Calculated properties

ScAlSe3 (P3m1), cadmium dopant on an aluminum site (CdAl), 1 in 7 by LDA (remark: doubtful: it includes the strain energy of another functional's geometry) => substitution energy E<sub>sub</sub> 1.02 eV
Si5C (Imm2), (100) surface, 7.1 Å film by WC (remark: doubtful) => density of states within about 0.2 eV of the Fermi energy 0.147 states/eV per atom
BiSbSe<sub>2</sub> (P3m1), Se<sub>Bi</sub><sup>×</sup> (site 2 of 3), 36-atom cell, from the pure elements by PBE+D3(BJ) => E<sub>form</sub> 1.84 eV
SnSi<sub>7</sub>C<sub>8</sub> (Cm) by WC => calculated widest DOS gap near the Fermi level E<sub>F</sub> 1.555 eV, calculated HOMO-LUMO gap 1.555 eV
Cd<sub>10</sub>Se<sub>8</sub>TeS (C222) by Stillinger-Weber (force field) => average volume per atom 28.0 A^3/atom
wurtzite CdSe (P63mc), (10-10) surface, 7.4 Å film by GGA-PBEsol => EA 4.38 eV; vs expt.: CdSe (P63mc): electron affinity 4.95 eV (approximate value)
YBiSSe<sub>2</sub> (R3m) by PET-OMat-S+D3(BJ) (machine-learned potential) => softest optical mode frequency at q = 0 (negative if unstable) 51.97 cm-1
HfZr<sub>3</sub>N<sub>4</sub> (Pm-3m) by GGA-PBEsol => unit-cell parameter a 4.539 Å
B1 RbH, (001) surface plane, 11.9 Å film by LDA => EA 0.61 eV
Ba<sub>2</sub>Pd<sub>7</sub>Hg<sub>3</sub>O<sub>14</sub> (C2/m), Sn<sub>Pd</sub> (site 4 of 4), 1 in 7 by GGA-PBE => substitution energy E<sub>sub</sub> -1.00 eV
Sc<sub>3</sub>InN<sub>4</sub> (Cmmm) by GGA-PBE => K<sub>0</sub> 188 GPa
Ta<sub>2</sub>NbSi<sub>6</sub> (C222), (001) surface plane, 19.7 Å film by GGA-PBEsol => E<sub>surf</sub> 2.65 J/m2
chalcopyrite AgAlS<sub>2</sub>, (110) surface plane, 9.9 Å film by HSE => ionization energy 6.78 eV
In4 S2 Se1 Te1 (P3m1, trigonal) by HSE => calculated widest DOS gap near the Fermi level E<sub>F</sub> 0.934 eV, calculated HOMO-LUMO gap 0.934 eV
MnFeP<sub>2</sub>Te<sub>6</sub>, two-dimensional (2D) nanosheet by GGA-PBE => WF 4.47 eV
tetragonal Na<sub>3</sub>PS<sub>4</sub> by GGA-PBE => formation energy from the elements -0.89 eV atom⁻¹
Sn<sub>2</sub>GeSeTe<sub>2</sub> (P3m1), (11-20) surface plane, 4.3 Å film by WC (remark: doubtful: it includes the strain energy of another functional's geometry) => E<sub>surf</sub> 0.30 J/m2
HfTiSi<sub>2</sub>O<sub>8</sub> (I-4m2) by HSEsol => calculated E<sub>g</sub> 4.05 eV
In3GaTe2Se2 (P3m1), neutral In-on-Te antisite (next to 3 Ga), 32-atom cell, from the pure elements by PBE+D3(BJ) => E<sub>form</sub> 1.91 eV
CsRb, (010) film, about 13 Å thick (on the ordered crystal's own axes), with K for the outermost Cs by GGA-PBEsol => density of states within about 0.2 eV of the Fermi energy 0.989 states/eV per atom
Si<sub>2</sub>GeO<sub>6</sub> (C2), F<sub>i</sub><sup>×</sup>, 36-atom cell, from the pure elements by SevenNet-l3i5 (machine-learned potential) => E<sub>form</sub> 0.02 eV
GaAl<sub>2</sub>PAs<sub>2</sub> (Cm), Te<sub>P</sub>, 25% Te by r²SCAN => unit-cell parameter a 13.24 Å, cell parameter along the b axis 4.019 Å, cell length c 5.657 Å, mean distance between the dopant and its 4 nearest neighbours 2.700 Å, relative change in volume per atom 3.039 %
zinc blende GaN, (110) surface plane, 8.0 Å film by BLYP => ionization energy 5.57 eV; vs expt.: GaN (P63mc): ionisation energy 7.5 eV (p-type; sum of electron affinity and band gap)
CuPd (R-3m) by PET-MAD-S 1.6 (machine-learned potential) => average volume per atom 13.2 A^3/atom; vs expt.: CuPd (Pm-3m): volume 13.34 Å³/atom (diffraction)
SnPb2SiGe4 (I-4) by PET-OMAD-S (machine-learned potential) => S-wave velocity of the polycrystalline material 1.805 km s⁻¹, elastic Debye temperature θ<sub>D</sub> 198.5 K
GeSi<sub>2</sub>N<sub>4</sub> (Pm) by GGA-PBEsol => unit-cell parameter a 7.742 Å, cell parameter along the b axis 2.968 Å, cell length c 7.768 Å
Sn<sub>2</sub>SSe (Pmn2<sub>1</sub>) by r2SCAN+rVV10 => unit-cell parameter a 4.038 Å, cell parameter along the b axis 11.38 Å, cell length c 4.527 Å
TiVSi4 (Amm2), (010) surface, 5.2 Å film by GGA-PBE => density of states within about 0.2 eV of the Fermi energy 0.769 states/eV per atom
ZrWN<sub>2</sub>O<sub>2</sub> (Pc) by GGA-PBE (remark: doubtful) => hole effective mass (harmonic mean over directions) 1.600 m0
NbNi<sub>3</sub> (Pmmn), (100) surface plane, 4.2 Å film by GGA-PBEsol => E<sub>surf</sub> 2.45 J/m2
Ga<sub>3</sub>P<sub>2</sub>As (I-4m2), (100) surface plane, 7.8 Å film by GGA-PBEsol => E<sub>surf</sub> 0.80 J/m2
MnB2 (P6/mmm) by revTPSS => density of states within about 0.4 eV of the Fermi energy 0.223 states/eV per atom, maximum spin magnetic moment on a single atom 2.343 Bohr magnetons; vs expt.: ordered moment 2.6 μB (for Mn, 77 K)